We ran rVV10 on monoclinic InGaSe₃ [P2₁/m, No. 11] and found that its cell parameter a is 6.960 Å, its b is 3.971 Å, its cell length c is 10.63 Å, its D_calc is 4.952 g/cm3, its mean nearest-neighbor separation is 2.524 Å and its angle β between the conventional lattice vectors a and c is 105.8 °.

We ran DFT (r2SCAN) on orthorhombic CuPS [Pnma, No. 62] and found that its cell parameter a is 11.08 Å, its b is 3.548 Å, its cell length c is 5.282 Å, its D_calc is 4.050 g/cm3 and its mean nearest-neighbor separation is 2.144 Å.

We ran DFT (r2SCAN) on rhombohedral Ni₃Zn₃Ga [R3̄m, No. 166] and found that its cell parameter a is 7.973 Å, its cell length c is 4.927 Å, its D_calc is 8.116 g/cm3 and its mean nearest-neighbor separation is 2.444 Å.

We ran DFT (r2SCAN) on monoclinic Na₂HOBr [P2₁/m, No. 11] and found that its cell parameter a is 6.224 Å, its b is 3.746 Å, its cell length c is 7.467 Å, its D_calc is 2.860 g/cm3, its mean nearest-neighbor separation is 1.867 Å and its angle β between the conventional lattice vectors a and c is 107.6 °.

When tetragonal Ba₃LaO₄ [I4/mmm, No. 139] is calculated with DFT (r2SCAN), the cell parameter a is 5.418 Å, the cell length c is 10.92 Å, the D_calc is 6.370 g/cm3 and the mean nearest-neighbor separation is 2.603 Å.

We ran DFT (r2SCAN) on tetragonal YScSb [P4/nmm, No. 129] and found that its cell parameter a is 4.340 Å, its cell length c is 8.162 Å, its D_calc is 5.521 g/cm3, its mean nearest-neighbor separation is 3.090 Å and its average distance from Y to its 5 nearest neighbors is 3.147 Å.

We ran DFT (r2SCAN) on orthorhombic Ir₆Zn₃ZrAl₂ [Immm, No. 71] ((100)-plane biaxial strain: -1.5%) and found that its cell parameter a is 4.371 Å, its b is 6.019 Å, its cell length c is 12.69 Å, its D_calc is 14.86 g/cm3, its mean nearest-neighbor separation is 2.569 Å and its d_min(Zr–first shell) is 2.685 Å.

We ran DFT (r2SCAN) on orthorhombic ZnSiN₂ [Pna2₁, No. 33] and found that its cell parameter a is 5.235 Å, its b is 6.253 Å, its cell length c is 5.022 Å, its D_calc is 4.908 g/cm3 and its mean nearest-neighbor separation is 1.812 Å. Experiment gives it a = 5.246, b = 6.28, c = 5.022 Å (powder XRD, on the paper's own axes).

We ran DFT (r2SCAN) on monoclinic GeSi₃C₃Sn [Pm, No. 6] and found that its cell parameter a is 5.663 Å, its b is 3.351 Å, its cell length c is 5.884 Å, its D_calc is 4.635 g/cm3, its mean nearest-neighbor separation is 1.978 Å and its angle β between the conventional lattice vectors a and c is 90.03 °.

When HfZrAg2 [P4mm] is calculated with DFT (r2SCAN), the cell parameter a is 3.455 Å, the cell length c is 6.585 Å, the D_calc is 10.25 g/cm3 and the mean nearest-neighbor separation is 2.893 Å.

When tetragonal BSi₂As [I4̄2d, No. 122] ((001)-plane biaxial strain: -0.75%) is calculated with hybrid DFT (HSE06), the cell parameter a is 5.038 Å, the cell length c is 10.08 Å, the D_calc is 3.685 g/cm3, the mean nearest-neighbor separation is 2.106 Å, the d_min(As–first shell) is 2.378 Å and the largest As–ligand distance in the first coordination shell is 2.378 Å.

When 1T-HfSe2 [P-3m1] (-1% uniaxial strain along [11-20]) is calculated with r²SCAN+D3(BJ), the cell parameter a is 3.740 Å, the cell length c is 6.210 Å, the D_calc is 7.472 g/cm3, the mean nearest-neighbor separation is 2.656 Å, the d_min(Se–first shell) is 2.656 Å and the largest Se–ligand distance in the first coordination shell is 2.664 Å. As measured, unstrained HfSe2 (P-3m1) has a density of 7.46 g/cm³. As measured, unstrained HfSe2 (octahedral coordination, P-3m1) has a = 3.748, c = 6.159 Å.

We ran DFT (r2SCAN) on rhombohedral TlBiS₂ [R3̄m, No. 166] (under 2 GPa) and found that its cell parameter a is 4.073 Å, its cell length c is 21.90 Å, its D_calc is 7.560 g/cm3, its mean nearest-neighbor separation is 2.905 Å, its d_min(Tl–first shell) is 3.142 Å and its largest Tl–ligand distance in the first coordination shell is 3.142 Å. When TlBiS2 (rhombohedral, R-3m) at ambient pressure is measured, a = 4.15 Å (hexagonal axes).

When monoclinic Zn₄AsPN₆ [Cm, No. 8] ((010)-plane biaxial strain: +2%) is calculated with DFT (r2SCAN), the cell parameter a is 5.621 Å, the b is 9.335 Å, the cell length c is 5.147 Å, the D_calc is 5.552 g/cm3, the mean nearest-neighbor separation is 1.805 Å and the d_min(P–first shell) is 1.626 Å.

We ran DFT (r2SCAN) on monoclinic ordered CdS₀.₈Se₀.₂ [Cm, No. 8] and found that its cell parameter a is 13.90 Å, its b is 4.192 Å, its cell length c is 10.27 Å, its D_calc is 4.907 g/cm3, its mean nearest-neighbor separation is 2.555 Å and its angle β between the conventional lattice vectors a and c is 119.5 °.

We ran DFT (PBEsol) on orthorhombic Ga [Cmcm, No. 63] (under 3 GPa) and found that its cell parameter a is 2.697 Å, its b is 8.522 Å, its cell length c is 3.015 Å, its D_calc is 6.683 g/cm3, its mean nearest-neighbor separation is 2.697 Å and its d_min(Ga–first shell) is 2.697 Å. Measurements on Ga (Cmcm) find a = 2.9, b = 8.13, c = 3.17 Å (257 K, diffraction, on the paper's own axes). Measurements on Ga (face-centred orthorhombic, Cmce) at ambient pressure find a density of 5.91 g/cm³ (293 K).